DFT results

* chalcopyrite magnesium silicon arsenide: PET-OMAD-S+D3(BJ) (machine-learned potential) mean phonon thermal conductivity κ_ph at a temperature of 300 K 5.642 W/(m·K), in-plane (⊥ c) lattice thermal conductivity at room temperature 5.794 W/(m·K), lattice thermal conductivity parallel to c (300 K) 5.337 W/(m·K), isotropic average of the lattice thermal conductivity tensor at room temperature in the absence of isotopic disorder 5.689 W/(m·K)
* cubic sodium wolframate [#227]: r2SCAN meta-GGA mean phonon thermal conductivity κ_ph at a temperature of 300 K 2.585 W/(m·K), isotropic average of the lattice thermal conductivity tensor at room temperature in the absence of isotopic disorder 2.604 W/(m·K)
* zinc-blende GaAs [F-43m]: r2SCAN meta-GGA mean phonon thermal conductivity κ_ph at a temperature of 300 K 43.97 W/(m·K), isotropic average of the lattice thermal conductivity tensor at room temperature in the absence of isotopic disorder 45.13 W/(m·K); vs experimental value: thermal conductivity 46 W/(m K) (typical value)
* B8 magnesium monoxide: PET-OMat-S (machine-learned potential) mean phonon thermal conductivity κ_ph at a temperature of 300 K 14.29 W/(m·K), in-plane (⊥ c) lattice thermal conductivity at room temperature 13.79 W/(m·K), lattice thermal conductivity parallel to c (300 K) 15.29 W/(m·K), isotropic average of the lattice thermal conductivity tensor at room temperature in the absence of isotopic disorder 14.62 W/(m·K); vs experimental value: MgO (Fm-3m): thermal conductivity 40 W/(m K) (298 K), thermal conductivity 34.3 W/(m K) (ceramic, 293 K, 3-7% porosity); MgO (magnesia, Fm-3m): thermal conductivity 37 W/(m K) (298 K)
* 2H-tungsten(IV) sulfide, +2.25% axial strain in the [11-20] direction: PET-OMat-S+D3(BJ) (machine-learned potential) mean phonon thermal conductivity κ_ph at a temperature of 300 K 119.6 W/(m·K), in-plane (⊥ c) lattice thermal conductivity at room temperature 178.1 W/(m·K), lattice thermal conductivity parallel to c (300 K) 2.583 W/(m·K), isotropic average of the lattice thermal conductivity tensor at room temperature in the absence of isotopic disorder 162.2 W/(m·K); vs experimental value: unstrained WS2 (P63/mmc): thermal conductivity 53 W/(m K) (bilayer), thermal conductivity 124 W/(m K) (in the basal plane, 295 K), thermal conductivity 2.9 W/(m K) (along c, 295 K, frequency-domain thermoreflectance)
* InGaN2 [P-4m2]: r2SCAN meta-GGA mean phonon thermal conductivity κ_ph at a temperature of 300 K 94.68 W/(m·K), in-plane (⊥ c) lattice thermal conductivity at room temperature 104.3 W/(m·K), isotropic average of the lattice thermal conductivity tensor at room temperature in the absence of isotopic disorder 101.7 W/(m·K)
* Sc2InN3 [Immm], -1.6% biaxial strain in the (010) plane: PET-MAD-S 1.6 (machine-learned potential) mean phonon thermal conductivity κ_ph at a temperature of 300 K 18.44 W/(m·K), isotropic average of the lattice thermal conductivity tensor at room temperature in the absence of isotopic disorder 18.46 W/(m·K)
* orthorhombic HfTiSi2O8 [#21]: GGA-PBEsol (remark: doubtful: two programs disagree under PBEsol) mean phonon thermal conductivity κ_ph at a temperature of 300 K 7.632 W/(m·K), isotropic average of the lattice thermal conductivity tensor at room temperature in the absence of isotopic disorder 7.649 W/(m·K)
* zinc-blende BeSe [F-43m]: r2SCAN+D3(BJ) mean phonon thermal conductivity κ_ph at a temperature of 300 K 111.6 W/(m·K), isotropic average of the lattice thermal conductivity tensor at room temperature in the absence of isotopic disorder 280.9 W/(m·K)
* tetragonal MgHg2Te3 [#119]: r2SCAN meta-GGA (remark: doubtful: two programs disagree under PBEsol) mean phonon thermal conductivity κ_ph at a temperature of 300 K 0.895 W/(m·K), in-plane (⊥ c) lattice thermal conductivity at room temperature 1.032 W/(m·K), lattice thermal conductivity parallel to c (300 K) 0.623 W/(m·K), isotropic average of the lattice thermal conductivity tensor at room temperature in the absence of isotopic disorder 0.903 W/(m·K)
* cubic Li3TaSe4 [#215]: GGA-PBEsol (remark: doubtful: two programs disagree under PBEsol) mean phonon thermal conductivity κ_ph at a temperature of 300 K 1.319 W/(m·K), isotropic average of the lattice thermal conductivity tensor at room temperature in the absence of isotopic disorder 1.334 W/(m·K)
* CuAlSSe [I212121]: PET-MAD-S 1.6 (machine-learned potential) mean phonon thermal conductivity κ_ph at a temperature of 300 K 4.613 W/(m·K), isotropic average of the lattice thermal conductivity tensor at room temperature in the absence of isotopic disorder 4.645 W/(m·K)
* zinc-blende cadmium(II) selenide: r2SCAN meta-GGA mean phonon thermal conductivity κ_ph at a temperature of 300 K 8.814 W/(m·K), isotropic average of the lattice thermal conductivity tensor at room temperature in the absence of isotopic disorder 9.134 W/(m·K); vs experimental value: CdSe (P63mc): thermal conductivity 0.063 W/(cm K) (300 K)
* trigonal Ba2SrTe3 [#164]: PET-MAD-S 1.6+D3(BJ) (machine-learned potential) mean phonon thermal conductivity κ_ph at a temperature of 300 K 5.859 W/(m·K), in-plane (⊥ c) lattice thermal conductivity at room temperature 5.790 W/(m·K), lattice thermal conductivity parallel to c (300 K) 5.996 W/(m·K), isotropic average of the lattice thermal conductivity tensor at room temperature in the absence of isotopic disorder 6.001 W/(m·K)
* rhombohedral barium monosulfide [#160]: PET-MAD-S 1.6 (machine-learned potential) mean phonon thermal conductivity κ_ph at a temperature of 300 K 3.547 W/(m·K), in-plane (⊥ c) lattice thermal conductivity at room temperature 3.563 W/(m·K), lattice thermal conductivity parallel to c (300 K) 3.516 W/(m·K), isotropic average of the lattice thermal conductivity tensor at room temperature in the absence of isotopic disorder 3.559 W/(m·K)
* zinc-blende aluminium antimonide, under biaxial strain of -1.2% in the (001) plane: PET-MAD-S 1.6 (machine-learned potential) mean phonon thermal conductivity κ_ph at a temperature of 300 K 45.12 W/(m·K), in-plane (⊥ c) lattice thermal conductivity at room temperature 44.08 W/(m·K), lattice thermal conductivity parallel to c (300 K) 47.20 W/(m·K), isotropic average of the lattice thermal conductivity tensor at room temperature in the absence of isotopic disorder 46.19 W/(m·K); vs experimental value: AlSb (F-43m): thermal conductivity 60 W/(m K) (298 K, undoped); unstrained AlSb (F-43m): thermal conductivity 0.56 W/(cm K); unstrained AlSb (zincblende, F-43m): thermal conductivity 0.56 W/(cm K) (300 K)
* beta-tellurium(VI) oxide: PET-MAD-S 1.6 (machine-learned potential) mean phonon thermal conductivity κ_ph at a temperature of 300 K 60.60 W/(m·K), in-plane (⊥ c) lattice thermal conductivity at room temperature 52.27 W/(m·K), lattice thermal conductivity parallel to c (300 K) 77.27 W/(m·K), isotropic average of the lattice thermal conductivity tensor at room temperature in the absence of isotopic disorder 63.12 W/(m·K)
* rutile tin(IV) oxide [#136]: PET-OMat-S+D3(BJ) (machine-learned potential) mean phonon thermal conductivity κ_ph at a temperature of 300 K 38.01 W/(m·K), in-plane (⊥ c) lattice thermal conductivity at room temperature 31.33 W/(m·K), lattice thermal conductivity parallel to c (300 K) 51.37 W/(m·K), isotropic average of the lattice thermal conductivity tensor at room temperature in the absence of isotopic disorder 40.15 W/(m·K); vs experimental value: thermal conductivity 30.3 W/(m K) (ceramic, 311 K, 98% SnO2, bulk density 6.62 g/cm3), thermal conductivity 55 W/(m K) (rutile, in the basal plane), thermal conductivity 51.4 W/(m K) (tetragonal, single crystal, along c, 298 K, laser flash)
* MgZnO2 [P4/mmm], 1 + 1 superlattice: PET-OMat-S (machine-learned potential) mean phonon thermal conductivity κ_ph at a temperature of 300 K 12.19 W/(m·K), in-plane (⊥ c) lattice thermal conductivity at room temperature 12.57 W/(m·K), lattice thermal conductivity parallel to c (300 K) 11.44 W/(m·K), isotropic average of the lattice thermal conductivity tensor at room temperature in the absence of isotopic disorder 12.46 W/(m·K)
* rhombohedral Te2Se [#160], at a pressure of 1.5 GPa: r2SCAN+D3(BJ) (remark: doubtful: two programs disagree under rev-vdW-DF2) mean phonon thermal conductivity κ_ph at a temperature of 300 K 2.591 W/(m·K), in-plane (⊥ c) lattice thermal conductivity at room temperature 3.179 W/(m·K), lattice thermal conductivity parallel to c (300 K) 1.414 W/(m·K), isotropic average of the lattice thermal conductivity tensor at room temperature in the absence of isotopic disorder 2.609 W/(m·K)
* delafossite ScCuO2 [#166], -1.2% axial strain in the [0001] direction: PET-MAD-S 1.6 (machine-learned potential) mean phonon thermal conductivity κ_ph at a temperature of 300 K 23.89 W/(m·K), in-plane (⊥ c) lattice thermal conductivity at room temperature 18.51 W/(m·K), lattice thermal conductivity parallel to c (300 K) 34.66 W/(m·K), isotropic average of the lattice thermal conductivity tensor at room temperature in the absence of isotopic disorder 24.43 W/(m·K)
* tetragonal CdHg2Te3 [#119]: GGA-PBEsol (remark: doubtful: two programs disagree under PBEsol) mean phonon thermal conductivity κ_ph at a temperature of 300 K 1.584 W/(m·K), in-plane (⊥ c) lattice thermal conductivity at room temperature 1.685 W/(m·K), lattice thermal conductivity parallel to c (300 K) 1.383 W/(m·K), isotropic average of the lattice thermal conductivity tensor at room temperature in the absence of isotopic disorder 1.590 W/(m·K)
* rhombohedral MgCdO2 [#160], under biaxial strain of +3.6% in the (0001) plane: PET-OMat-S (machine-learned potential) mean phonon thermal conductivity κ_ph at a temperature of 300 K 17.82 W/(m·K), in-plane (⊥ c) lattice thermal conductivity at room temperature 19.59 W/(m·K), lattice thermal conductivity parallel to c (300 K) 14.27 W/(m·K), isotropic average of the lattice thermal conductivity tensor at room temperature in the absence of isotopic disorder 18.91 W/(m·K)
* zinc-blende CdTe [F-43m], +1.12% shear strain between [001] and [110]: PET-MAD-S 1.6+D3(BJ) (machine-learned potential) (remark: doubtful) mean phonon thermal conductivity κ_ph at a temperature of 300 K 5.079 W/(m·K), isotropic average of the lattice thermal conductivity tensor at room temperature in the absence of isotopic disorder 5.189 W/(m·K); vs experimental value: unstrained CdTe (F-43m): thermal conductivity 7.5 W/(m K) (300 K)